Calculated properties

At the HSE06 level, NaAlAsO4F (C2/c) shows an E_form of -2.3 eV per atom.
According to PBEsol, MnAu2Ag6 (C2/m, monoclinic) has a near-Fermi-level density of states (DOS, window half-width ≈ 0.2 eV) of 0.344 states/eV per atom and a maximum local spin moment of 4.075 Bohr magnetons.
At the r2SCAN+D3(BJ)-ATM level, a neutral Al_Ge center in Y3Al4Ge2 (P31m, trigonal) (calculated in a cell of 27 atoms) (remark: doubtful: the average over energy may be far from the value at the Fermi level itself, and can even change the other way) shows a near-Fermi-level density of states (DOS, window half-width ≈ 0.4 eV) of 0.396 states/eV per atom.
At the PBEsol+DMFT level, a neutral V vacancy (site 1 of 2) in ZrV3C4 (R-3m) (32-atom cell) shows a max. long-lived d moment (PM state) of 0.154 Bohr magnetons and a max. d-shell μ_inst of 1.721 Bohr magnetons.
According to HSE03, MoPtPdNi (P4mm) has a near-Fermi-level density of states (DOS, window half-width ≈ 0.4 eV) of 0.593 states/eV per atom.
According to PBEsol, a Ti_Ta center (site 2 of 2) in Ta3Nb4C7 (R-3m, rhombohedral) (16.7% Ti doping) has a near-Fermi-level density of states (DOS, window half-width ≈ 0.4 eV) of 0.336 states/eV per atom.
At the HISS level, a 2D sheet of In2Te5 (C2/m, monoclinic) (number of layers: 2) shows a calculated E_gap of 1.7 eV.
At the r2SCAN level, a Tl_Sn center (site 3 of 3) in Sn3Ge4 (P-1, triclinic) (substituted fraction x = 1/12) shows a near-Fermi-level density of states (DOS, window half-width ≈ 0.4 eV) of 0.122 states/eV per atom.
According to PET-OMAD-S (machine-learned potential), MgRh4Ge6 (I-42m, tetragonal) has a lowest Γ-point phonon frequency excluding acoustic modes (imaginary reported as negative) of 84.09 cm-1.
According to r2SCAN, a neutral Vac_La center in CaLa2CoBi (P4/mmm, tetragonal) (calculated in a cell of 30 atoms) has an avg. 1NN radial relaxation around the defect (+ outward, − inward) of 0.212 angstrom and a maximum host-atom displacement of 0.254 angstrom.
At the r2SCAN level, BaAuO2 (P63/mmc, hexagonal) shows an a of 4.225 angstrom, a cell parameter along the c axis of 12.03 angstrom, a crystal density of 6.539 g/cm³, a mean nearest-neighbor separation of 2.102 angstrom and a minimum distance between any two atoms of 1.911 angstrom.
At the PBEsol level, the (110) facet of TiRhAs (F-43m, cubic) (t_film = 10.3 Å) shows a conduction band minimum below the vacuum level of 4.2 eV.
According to LDA, the (11-20) facet of SnGe3Se3Te (R3m, rhombohedral) (t_film = 8.1 Å) has an E_vac − E_VBM of 5.1 eV.
At the PBEsol level, the (110) facet of Ru3RhAl4 (P4/mmm, tetragonal) (t_film = 4.2 Å) shows a surface formation energy of 2.6 J/m^2.
According to MACE-MPA-0 (machine-learned potential), FeNi3B2 (C2, monoclinic) has a Hill shear modulus of 107.1 GPa, a modulus of elasticity (Hill average) of 279.1 GPa and a Poisson's ratio (Voigt–Reuss–Hill average) of 0.304.
At the HSE06 level, the (10-10) facet of Ca2Cu3Ga (P63/mmc, hexagonal) (t_film = 13.8 Å) shows a calculated E_gap of 0.0 eV.
At the optB88-vdW level, a Pb_In center (3-fold site) in In2S (R-3m, rhombohedral) (substituted fraction x = 1/16) (remark: doubtful: it includes the strain energy of another functional's geometry) shows a substitution energy of 0.2 eV.
According to PBEsol+DMFT, Rh substituting for Si in CsCl-type RuSi (Pm-3m) (1 in 16) has a max. long-lived d moment (PM state) of 0.148 Bohr magnetons and a max. d-shell μ_inst of 1.418 Bohr magnetons.
According to PBEsol, the (110) facet of CoPt2Cu (P4/mmm, tetragonal) (t_film = 3.8 Å) has a surface formation energy of 2.4 J/m^2.
According to TM, the (100) facet of Sr2Pd2Ag (P4/mbm, tetragonal) (t_film = 14.8 Å) has a near-Fermi-level density of states (DOS, window half-width ≈ 0.2 eV) of 0.426 states/eV per atom.
According to MACE-MPA-0 (machine-learned potential), PtSbSe (P213, cubic) has an atomic volume of 22 Å³/atom.
At the MS0 level, an Au_Sc center in CrB-type ScSi (substituted fraction x = 1/14) shows a near-Fermi-level density of states (DOS, window half-width ≈ 0.4 eV) of 0.462 states/eV per atom.
When Bi2Se2Te (R-3m) is measured, the volume is 29.43 Å³/atom (diffraction). At the r2SCAN+D3(BJ) level, Bi2Se2Te (R3m, rhombohedral) shows an atomic volume of 31 Å³/atom.
At the PBEsol level, SrAu2SnSeS3 (P1, triclinic) shows an atomic volume of 25 Å³/atom.